First-principles data

Compound	Symmetry	System	expt.	Method	Remark	Result
Ta5Mo10ZnGe5C12	P31m	-	-	r2SCAN	-	bulk modulus 241 GPa
Pb3Sc4O12	P-1	reaction: release_O2	-	the RPA on a reaction (on r²SCAN's orbitals, with some energies from r²SCAN)	from its rivals and with the correction of another form of a product	RPA decomposition energy per O2 released 0.50 eV per molecule
TaNi2Te2	Pnma	-	volume 19.68 Å³/atom (diffraction)	optB88-vdW	-	volume per atom 20.2 A^3/atom
K2CuAlP2	P-4m2	-	-	HSE06	-	theoretical energy gap 1.04 eV
TaPtAl	P6_3/mmc	-	-	r2SCAN	-	theoretical energy gap 0.00 eV
Ta5C3N3	C2/m	-	-	PBEsol	-	bulk modulus 276 GPa
SnNb2S6	P-3m1	-	-	r²SCAN+rVV10	-	E_form -0.94 eV atom⁻¹
AlOI	Pca21	(010) surface	-	r²SCAN+rVV10	-	surface energy per unit area 0.13 J/m²
Sm2Sn2O7	Fd-3m	-	-	r2SCAN	4f moments left out	net magnetization 0.00 μ_B/atom
wolframite InTaO4	P2/c	-	volume 11.98 Å³/atom (diffraction)	r2SCAN	-	volume per atom 12.1 A^3/atom
tetragonal MnFeAs(001)	-	sites: 1	-	RPA, on RPBE's structures	-	H adsorption energy (RPA) 0.65 eV; RPA adsorption energy of CO -0.01 eV; ΔE_H* − ΔE_CO* at the RPA level 0.66 eV
CaPbMgI6	P312	-	-	r²SCAN+rVV10	-	E_form -1.26 eV atom⁻¹
ZnH(OH)	P3m1	-	-	r²SCANh	-	net magnetization 0.00 μ_B/atom
CsPS4	C2221	-	-	r²SCAN+rVV10	-	density ρ 2.78 g cm⁻³; ΔE vs. competing phases 17 meV/atom; cohesive energy per atom 3.46 eV atom⁻¹
Zn2GeSiAs4	I-42m	-	-	HSE06	-	theoretical energy gap 0.47 eV
GaCrO3	R-3	-	-	HSE06	-	theoretical energy gap 5.10 eV